According to DFT-PBEsol, Ti2CoAl (space group I4/mmm, no. 139) has a V/N of 14 Å^3/atom.

At the MACE-MPA-0 (machine-learned potential) level, cubic perovskite CsCdCl3 shows a Hill-averaged shear modulus G_H of 13.37 GPa, an E_Hill of 34.28 GPa, a stiffness matrix element C11 of 46.14 GPa, a stiffness matrix element C12 of 16.19 GPa, a stiffness matrix element C44 of 12.40 GPa and a Poisson's ratio ν_H in the Hill approximation of 0.282.

According to r2SCAN+SOC, La2SiO5 (space group C2/c, no. 15) (+3% biaxial strain in the (001) plane) has a strain energy of 13.25 meV atom⁻¹ and a direction-averaged in-plane stress σ_ip (positive for tension) of 4.395 GPa.

In the lab, Ta (P-421m) shows a volume of 18.41 Å³/atom (diffraction). According to MACE-MPA-0 (machine-learned potential), hcp Ta (space group P63/mmc, no. 194) has a V/N of 19 Å^3/atom.

At the DFT-HSE06 level, Cd2Pd6B (space group Fm-3m, no. 225) (remark: doubtful: it includes the strain energy of another functional's geometry) shows a formation energy of -0.5 eV per atom.

At the DFT-PBEsol level, Hf2TiNb3C2 (space group P3m1, no. 156) shows a calculated VBM–CBM gap of 0.0 eV.

At the DFT-HSE06 level, Y2GaAl4Si (space group Amm2) (+1.5% biaxial strain in the (001) plane) shows a calculated VBM–CBM gap of 0.0 eV.

At the EAM (force field) level, Zr5Ni2Au (space group P-4m2, no. 115) shows a lowest Γ-point phonon frequency excluding acoustic modes (imaginary reported as negative) of -31.46 cm⁻¹.

At the SevenNet-0 (machine-learned potential) level, ordered Hg0.8Zn0.2Se0.4Te0.6 (space group R3m, no. 160) shows a formation energy of -0.2 eV per atom.

According to r2SCAN+rVV10, LaPdCuZn (space group R3m) (-1% biaxial strain in the (0001) plane) has a calculated VBM–CBM gap of 0.0 eV.

At the HSE06+D3(BJ) level, ordered NbMo0.5W0.5S4 (space group Pmm2, no. 25) shows a DOS within ~0.4 eV of E_F of 0.321 states/eV per atom.

According to PET-OMAD-S (machine-learned potential), Cu2ZnGeS4 (space group P-42m) has a formation energy of -0.5 eV per atom.

At the HSE06+D3(BJ) level, C2N2O3 (space group Pnma, no. 62) shows a formation energy of 0.6 eV per atom.

According to DFT-r2SCAN, W4BC (space group P2/c, no. 13) (+0.75% biaxial strain in the (100) plane) has a distance from W to its farthest first-shell neighbor of 2.174 Å and an ε_zz (z normal to the (100) plane) of -0.632 %.

At the DFT-PBEsol level, Ba3FeSn2O9 (space group P-3m1) shows a DOS within ~0.4 eV of E_F of 0.129 states/eV per atom, a spin polarization around the Fermi energy of 44.45 % and a largest single-site spin moment (m_max) of 3.043 μB.

According to DFT-HSE06, Y2RePt3Si4 (space group P-4m2, no. 115) has a DOS within ~0.2 eV of E_F of 0.268 states/eV per atom.